{"formula": "monoclinic YbYO4", "sg": "Cm", "xc": "DD-RSH-CAM", "remark": "4f levels left out", "calculated band gap [eV]": 7.45}
{"formula": "cubic ZnRhTe", "sg": "F-43m", "case": "+2.4% (110) biaxial strain", "xc": "DFT-r2SCAN", "remark": "doubtful: the differences between the cells may be largely numerical noise or rounding", "density of states within about 0.2 eV of the Fermi level [states/eV per atom]": 0.439}
{"formula": "tetragonal NiCoSi", "sg": "P4/nmm", "xc": "DFT-r2SCAN", "density of states within about 0.2 eV of the Fermi level [states/eV per atom]": 0.718, "spin polarisation near the Fermi level [%]": -71.86, "largest spin moment on one atom [μB]": 0.954}
{"formula": "orthorhombic AgCuAl2Se4", "sg": "Pmm2", "xc": "r2SCAN+D4", "volume [Å³/atom]": 22.7}
{"formula": "tetragonal BeGa2Te4", "sg": "I-4", "case": "+2% (001) biaxial strain", "xc": "DFT-r2SCAN", "energy relative to the unstrained cell [meV/atom]": 4.479, "mean in-plane stress, positive in tension [GPa]": 1.243}
{"formula": "orthorhombic cobalt tetraborate", "sg": "Cmcm", "case": "non-spin-polarized", "xc": "DFT-r2SCAN", "volume [Å³/atom]": 7.3}
{"formula": "rhombohedral Ga4AlInN6", "sg": "R3", "case": "+1% (11-20) biaxial strain", "xc": "DFT-HSE06", "volume [Å³/atom]": 12.0}
{"formula": "monoclinic AgGaSO", "sg": "C2", "xc": "r2SCAN+D4", "remark": "doubtful: a label or description may not fit the structure that was computed", "calculated band gap [eV]": 0.45}
{"formula": "trigonal In2AlN2Sb", "sg": "P3m1", "xc": "PET-OMAD-S (machine-learned potential)", "formation energy [eV/atom]": -0.12}
{"formula": "Ti3Ir4", "sg": "I4/mmm", "xc": "PET-OMat-S (machine-learned potential)", "volume [Å³/atom]": 15.3}
{"formula": "Ni2In3", "sg": "P-3m1", "case": "-1.5% uniaxial strain along [11-20]", "xc": "SevenNet-0 (machine-learned potential)", "volume [Å³/atom]": 18.1, "experiment": "unstrained Ni2In3 (P-3m1): volume = 17.65 Å³/atom (diffraction)"}
{"formula": "monoclinic ZrW2MoC4", "sg": "C2/m", "xc": "DFT-r2SCAN", "density of states within about 0.2 eV of the Fermi level [states/eV per atom]": 0.408}
{"formula": "trigonal Nb4Al2CN", "sg": "P-31m", "xc": "PET-OMat-S (machine-learned potential)", "elastic constant C44 [GPa]": 124.8, "Poisson's ratio (Hill average)": 0.264, "longitudinal speed of sound in a polycrystal [km/s]": 6.728, "transverse speed of sound in a polycrystal [km/s]": 3.810, "elastic Debye temperature [K]": 515.3}
{"formula": "tetragonal CuGaSeS", "sg": "P-4", "xc": "DFT-r2SCAN", "electron effective mass [m_e]": 0.12}
{"formula": "C10H8Cl2F2N2Pt", "sg": "P-1", "case": "at 1.5 GPa", "xc": "r2SCAN+D3(BJ)", "lowest optical phonon at the zone centre (negative if imaginary) [cm⁻¹]": 70.89}
{"formula": "tetragonal NbCo2Fe", "sg": "P4/mmm", "xc": "MS1", "remark": "not the ground state", "calculated band gap [eV]": 0.00}
{"formula": "orthorhombic V6WMn", "sg": "Cmmm", "xc": "DFT-r2SCAN", "density [g/cm³]": 8.556, "mean distance to the nearest neighbour [Å]": 2.549, "lattice constant a [Å]": 5.948, "lattice constant b [Å]": 11.95, "lattice constant c [Å]": 2.974, "mean distance from the W site to its 8 nearest neighbours [Å]": 2.601}
{"formula": "rhombohedral Ga3Al4P6As", "sg": "R3m", "case": "+2.4% (0001) biaxial strain", "xc": "DFT-HSE06", "volume [Å³/atom]": 21.4}
{"formula": "orthorhombic Li2TlGaSe4", "sg": "Ama2", "xc": "DFT-PBEsol", "remark": "doubtful: the gap is so narrow that the bands may be crossed or inverted", "calculated band gap [eV]": 0.04}
{"formula": "Ru2Ni3Al3Si2", "sg": "Amm2", "case": "+2% biaxial strain in the (001) plane", "xc": "MVS", "density of states within about 0.2 eV of the Fermi level [states/eV per atom]": 0.318}
{"formula": "orthorhombic dilithium oxide", "sg": "Pnma", "case": "uniaxial strain ∥ [001]: -0.75%", "xc": "mBJ", "remark": "doubtful: the differences between the cells may be largely numerical noise or rounding", "electron effective mass [m_e]": 0.84}
{"formula": "PbZn7O8", "sg": "P3m1", "xc": "MACE-MPA-0 (machine-learned potential)", "formation energy [eV/atom]": -1.46}
{"formula": "TaO2", "sg": "I41/a", "xc": "PET-OMat-S (machine-learned potential)", "highest zone-centre vibration of the computed cell [cm⁻¹]": 719.1}
{"formula": "Ca3WO6", "sg": "P21/c", "case": "at 3 GPa", "xc": "RS-DDH", "calculated smallest direct gap [eV]": 5.546}